DFT results

crystal, symmetry, system, experiment, functional, result
In3Al2As4P, "R3m, no. 160", -, -, PBE+D3, E_form -0.34 eV per atom
SnSi3C4, "P-43m, no. 215", -, -, mBJ+SOC, harmonic average of the effective mass of holes over crystal directions 0.673 mₑ
zinc-blende AlAs, F-43m, at 1 GPa, AlAs (F-43m) at ambient pressure: volume = 22.67 Å³/atom (diffraction), PET-MAD-S 1.6 (machine-learned potential), volume 22.6 Å³/atom
D022 NbAl3, I4/mmm, -, "a = 3.841, c = 8.641 Å; NbAl3 (DO22, I4/mmm): density = 4.5 g/cm³ (approximate)", DFT (PBEsol), lattice parameter a 3.826 Å; lattice constant c 8.573 Å; density 4.601 g/cc; mean nearest-neighbour distance 2.706 Å